DFT results

Ba2Sc2Ag2Te5Se (space group Amm2) / r2SCAN / ρ: 5.987 g/cc / average nearest-neighbor distance: 2.856 Å / unit cell dimension a: 11.03 Å / length of lattice vector b: 4.413 Å / lattice parameter c: 14.79 Å / mean separation ⟨d⟩ between selenium and its 3 closest neighbors: 2.716 Å
Sc2InAlN4 (space group C2/m) / GLLB-SC / calculated min. direct gap: 3.507 eV
hexagonal VFeSb (space group P63/mmc) / SevenNet-0 (machine-learned potential) (remark: doubtful: the cells may differ in a second way, such as a distortion that only some of them made, so their differences needn't come from the stated change) / volume per atom: 14.6 Å3/atom
orthorhombic strontium peroxide (space group Immm), with the lattice vectors of CaO2 / HSE06 / calculated min. direct gap: 4.427 eV
orthorhombic gold difluoride (space group Cmce), -2% strain applied along the [001] axis / r2SCAN+D3(BJ) / volume per atom: 15.1 Å3/atom
Mg4SSe3 (space group Pm-3m), -1.6% uniaxial strain along [110] / r2SCAN / volume per atom: 19.5 Å3/atom
cubic SrHe2TiF6 (space group Fm-3m), with the lattice vectors of CaHe2TiF6 / LDA (remark: without LO-TO splitting) / highest optical phonon frequency at Γ: 752 cm⁻¹
rhombohedral BSiAsN4 (space group R3) / r2SCAN / calculated energy gap: 4.41 eV
tetragonal ZnSnO2 (space group I4mm) / r2SCAN / unit cell dimension a: 3.783 Å / lattice parameter c: 8.889 Å / ρ: 5.642 g/cc / average nearest-neighbor distance: 2.089 Å / mean separation ⟨d⟩ between zinc and its 4 closest neighbors: 2.077 Å
Zn4SeTe3 (space group R3m) / LDA / volume per atom: 25.9 Å3/atom
tetragonal Cs4GaBr5 (space group I4) / LAK (remark: doubtful: it includes the strain energy of another functional's geometry) / formation enthalpy: -1.86 eV atom⁻¹
kesterite Ag2ZnSiS4 / r2SCAN+D3(BJ)-ATM / directional harmonic mean hole mass ⟨1/mh*⟩⁻¹: 0.953 m_e
In5GaSb6 (space group C222) / r2SCAN / formation enthalpy: -0.24 eV atom⁻¹
rhombohedral ScSbS3 (space group R3c) / BLYP / calculated energy gap: 1.38 eV
tetragonal PtNiCu2 (space group I4/mmm) / EAM (force field) / frequency of the lowest Γ-point optical mode (negative values denote imaginary frequencies): 148.1 cm⁻¹
Li2O (space group Fm-3m), +3% uniaxial strain along [001] / BEEF-vdW (remark: without LO-TO splitting) / highest optical phonon frequency at Γ: 529 cm⁻¹; vs lab value: unstrained Li2O (antifluorite, Fm-3m): highest zone-centre phonon = 520 cm⁻¹ (powder, Raman spectroscopy)